Task: estimate the r²SCAN result for the (010) surface of KLiAu2S2 (space group Amm2) (14.7 Å film) (remark: doubtful: the cells may differ in a second way, such as a distortion that only some of them made, so their differences needn't come from the stated change).
Answer: electron affinity χ 2.9 eV

Task: estimate the r²SCAN result for a (11-20) slab of tantalum diboride (approx. thickness 9 Å, Mo instead of the outermost Ta).
Answer: D(E) averaged from about 0.2 eV below to about 0.2 eV above EF 0.419 states/eV per atom

Q: What does SevenNet-0 (machine-learned potential) give for Cs2LiAgCl4 (space group P4mm)?
A: The volume is 31 Å3/atom.

Q: What does GLLB-SC give for HfSi2N4 (space group Cc)?
A: The computed energy band gap is 3.8 eV.

Q: What does PBE+D3 give for neutral O_i in GaAlO3 (space group R3, no. 146) (40-atom cell, chemical potentials of the pure elements) (remark: doubtful: it includes the strain energy of another functional's geometry)?
A: The energy of formation is 2.8 eV.

Task: estimate the MACE-MPA-0 (machine-learned potential) result for SnSi3CGe3 (space group Pm, no. 6).
Answer: ΔEf 0.3 eV atom⁻¹

Q: What does GGA-PBEsol give for the (11-20) surface of GaAl4P2Sb3 (space group R3m) (6.2 Å film)?
A: The electron affinity χ is 5.0 eV.

Q: What does DFT-LDA give for Pd3Zn (space group P6_3/mmc, no. 194)?
A: The volume is 14 Å3/atom.

Experimentally, bulk GaAs0.5Sb0.5 (alloy, F-43m) has a band gap of 0.81 eV.
Q: What does HSEsol give for Ga2AsSb(11-20) surface (space group P3m1, no. 156) (8.4 Å thick film)?
A: The computed energy band gap is 1.6 eV.

As measured, SnSSe (alloy, P-3m1) has a band gap of 1.59 eV (nanostructure, diffuse reflectance).
Task: estimate the r2SCAN+D3(BJ) result for P_Se (site 2 of 3) in SnSSe (space group P3m1, no. 156) (1/12 substitution) (remark: doubtful: the moment doesn't fit the electron count, so bands are partly filled on this k-mesh).
Answer: computed largest energy gap near the Fermi level 0.585 eV and computed ε(lowest unoccupied) − ε(highest occupied) 0.000 eV

Task: estimate the HSE result for a sheet of Au2SO4 (space group Fddd) (1 layer).
Answer: computed energy band gap 3.1 eV

Task: estimate the DFT-LDA result for a sheet of BiSbTe3 (space group P21/m) (1 layer).
Answer: electron affinity χ 4.5 eV